DFT results

formula  symmetry  case  theory  calculated widest gap near the Fermi level [eV]  calculated gap between filled and empty levels [eV]  measured
CdBe₅O₆  Cm  neutral O vacancy (VO) (site 5 of 6), supercell of 36 atoms  HSE06+D3(BJ)-ATM  3.897  3.897  -
MoTe₂  -  free-standing 2D crystal  HSE  1.727  1.727  -
ordered CdSe₀.₅Te₀.₅  P4̄m2  Sb substituting for Te (SbTe), 1 out of 8  optB88-vdW  0.311  0.000  -
hexagonal ZnTe  P6₃mc  Bi substituting for Te (BiTe), 1 out of 18  LDA  1.072  0.000  ZnTe (P63mc): band gap 2.3 eV (nanostructure, micro-photoluminescence of single nanowires at room temperature)
ordered AlP₀.₇₅As₀.₂₅  R3m  neutral P vacancy (VP) (site 1 of 3), supercell of 32 atoms  HSEsol  0.557  0.000  -
MnAlO3  P-1  F substituting for O (site 2 of 3), 1 in 18  r2SCAN+rVV10  0.764  0.609  -
InAl₂P₂As  Cm  Se substituting for P (SeP) (site 3 of 4), 12.5% Se-doped  GGA-PBEsol  0.853  0.000  -
ordered AlP₀.₈As₀.₂  R3m  Ge substituting for Al (GeAl) (site 2 of 5), 6.67% Ge-doped  GGA-PBE  0.993  0.000  -